First-principles data

InCuZr (space group P6_3mc, #186) was studied in HSE, where its wavenumber of the lowest-lying optical phonon at the Brillouin zone centre (negative if imaginary) equals 104.4 cm⁻¹.
AlGa3BAs5 (space group Imm2, #44) was studied in HSE, where its calculated Eg (direct) equals 1.275 eV.
AlGa2PSb2 (space group P3m1, #156) was studied in GGA-PBEsol, where its density of states within about 0.2 eV of the Fermi energy equals 0.047 states/eV per atom, its shear modulus (VRH average) equals 32.60 GPa, its VRH-averaged elastic modulus E equals 82.50 GPa, its c11 equals 103.8 GPa, its c12 equals 36.28 GPa and its c13 equals 31.27 GPa.
Within MS2, AlHfSc2N (space group P4/mmm, #123) (using the Sc2TiAlN cell parameters) is found to have a density of states within about 0.2 eV of the Fermi energy of 0.519 states/eV per atom.
As measured, CdS (F-43m) has a volume of 24.81 Å³/atom (diffraction). Within AM05, cadmium(II) sulfide (CdS) (space group R3m, #160) is found to have a volume of 25 Å³ per atom.
Within HSE12s, Mo3WS6Te2 (space group P3m1, #156) is found to have a calculated Eg of 0.7 eV.
In experiments on BaO (Fm-3m), the bulk modulus is 68.5 GPa. rock salt baria was studied in AFQMC, where its bulk modulus K equals 80 GPa.
InGa4P3As2 (space group R3m) was studied in MGGAC, where its calculated Eg equals 1.9 eV.